Calculated properties

compound	symmetry	case	experiment	method	result
Cs3Cu2Cl3IBr	I-4m2	-	-	HSE06	theoretical smallest direct gap 3.058 eV
wurtzite-stannite Cu₂HgGeS₄	No. 31	(010) biaxial strain, ε = +1.5%	unstrained Cu2HgGeS4 (high-temperature orthorhombic, Pmn21): band gap 1.6 eV	HSE06	theoretical smallest direct gap 1.210 eV; energy relative to the unstrained cell 3.383 meV/atom; mean in-plane stress, positive in tension 1.879 GPa
C₄₀H₂₄S₂	No. 2	-	C40H24S2 (P-1): optical gap 1.81 eV (film, UV-vis absorption onset)	MN12-SX	theoretical smallest direct gap 1.255 eV
Na₆PO₅Br	No. 216	-	-	SG4	theoretical smallest direct gap 2.576 eV
orthorhombic calcium zirconate	-	under an applied pressure of 12 GPa	-	GW (G₀W₀@HSE06)	theoretical smallest direct gap 6.492 eV
C₈H₂₁NO₄Se	No. 2	fixed C₈H₂₁NO₄S cell	-	rVV10	theoretical smallest direct gap 3.932 eV
WS₂ (tungsten disulfide)	-	sheet, biaxially strained in plane by -1%	-	HSE06	theoretical smallest direct gap 2.404 eV
Sc₂C₃N₆	No. 167	-	-	HSE06	theoretical smallest direct gap 4.748 eV
Ba₄Ge₃O₁₀	No. 139	-	-	HSE06	theoretical smallest direct gap 2.199 eV
BaHfSb2O8	C2/m	-0.75% biaxial strain in the (001) plane	-	HSE06	theoretical smallest direct gap 4.440 eV; energy relative to the unstrained cell 0.950 meV/atom; mean in-plane stress, positive in tension -0.776 GPa
AgSc₂AsSe₂	No. 119	fixed AgIn₂AsSe₂ cell	-	PBEsol	theoretical smallest direct gap 1.481 eV
N	R-3c	+2.4% shear strain between [1-100] and [11-20]	N2 (Pa-3): optical gap 8.5 eV (film, 6 K, VUV absorption)	GW (G₀W₀@r2SCAN)	theoretical smallest direct gap 13.65 eV
Mg₂InVO₆	No. 146	-	-	HSE06	theoretical smallest direct gap 3.252 eV; hole mass (harmonic mean over directions) 1.271 m_e
BaMgBiTaO₆	No. 216	-	-	r²SCAN	theoretical smallest direct gap 1.776 eV
ordered W₀.₇₅Mo₀.₂₅O₃	No. 25	-	-	HSE06@PBE	theoretical smallest direct gap 1.999 eV
Li₂CuAsS₄	No. 121	-	-	PBEsol0	theoretical smallest direct gap 2.930 eV
ordered BaZr₀.₅Ti₀.₅N₂	No. 99	-	-	r²SCAN	theoretical smallest direct gap 1.190 eV
Cu₂MgGeS₂Se₂	No. 5	-	-	LDA	theoretical smallest direct gap 0.411 eV
CH₆F₆N₃Sb	No. 166	-	-	HSE06+D3	theoretical smallest direct gap 4.716 eV
MoO₃ (molybdenum trioxide)	No. 63	+2% strain applied along the [100] axis	MoO3 (orthorhombic alpha-MoO3, Pnma): smallest direct gap 3.2 eV (nanostructure, diffuse reflectance spectroscopy)	evGW@r2SCAN	theoretical smallest direct gap 1.788 eV
ordered In₀.₅Al₀.₅P₀.₅As₀.₅	No. 25	uniaxial ε_[001] = +3%, ε_⊥ = 0	-	HSE06@PBE	theoretical smallest direct gap 1.563 eV
CO₂ (carbon dioxide)	No. 136	-	CO2 (solid, Pa-3): Young's modulus 13.12 GPa (80 K)	HSE06+D3	theoretical smallest direct gap 8.740 eV; hole mass (harmonic mean over directions) 3.393 m_e; shear modulus (Hill average) 2.70 GPa; Young's modulus (Hill average) 7.05 GPa; elastic constant C11 6.14 GPa; elastic constant C12 5.60 GPa
LaBr₃ (lanthanum bromide)	No. 148	fixed YBr₃ cell	unstrained LaBr3 (P63/m): band gap 5.3 eV	LDA	theoretical smallest direct gap 3.311 eV
YLuAl₂O₆	No. 164	+1% strain applied along the [1-100] axis	-	DD-r2SCANH	theoretical smallest direct gap 6.881 eV